First-principles data

- KNi4Se4 [Cmmm]: r2SCAN+rVV10 density ρ 5.07 g cm⁻³, decomposition energy ΔE_d (compound minus competing phases) 62 meV atom⁻¹, atomization energy per atom 3.95 eV atom⁻¹, total DOS at the Fermi energy 0.70 per eV per atom
- Ba2Co2As2Cl [I4/mmm]: r2SCAN+rVV10 cell volume per atom 22.7 Å³ per atom
- ScCrV2O6 [C2/c]: DFT-PBE magnetization M 0.70 μB per atom
- Sr3Fe2O5Br2 [I4/mmm]: r2SCAN+rVV10 formation energy per atom -2.47 eV atom⁻¹
- sodium fluoride (NaF) [P6_3/mmc]: DFT-HSE06 cell volume per atom 12.5 Å³ per atom; vs expt.: NaF (Fm-3m): volume = 12.44 Å³/atom (303 K, diffraction)
- Mn3Fe2Ga2 [I4/mmm]: DFT-r2SCAN cell volume per atom 13.3 Å³ per atom
- LaAg3F12 [R3]: DFT-r2SCAN magnetization M 0.00 μB per atom
- Li4MgAs2 [R-3m]: DFT-r2SCAN density ρ 2.94 g cm⁻³, decomposition energy ΔE_d (compound minus competing phases) 68 meV atom⁻¹, atomization energy per atom 2.75 eV atom⁻¹
- Ca2As [Pnma]: DFT-PBE magnetization M 0.32 μB per atom
- GdPtAu [Imm2]: DFT-r2SCAN magnetization M 2.41 μB per atom
- MgAl2ZrN4 [R-3m]: DFT-r2SCAN cell volume per atom 11.2 Å³ per atom
- PrVO4 [I41/amd], element: Li: DFT-r2SCAN maximum lattice strain upon complete lithium intercalation 1.8 %, V_avg for Li intercalation 1.26 V, gravimetric capacity when filled with Li 102 mAh/g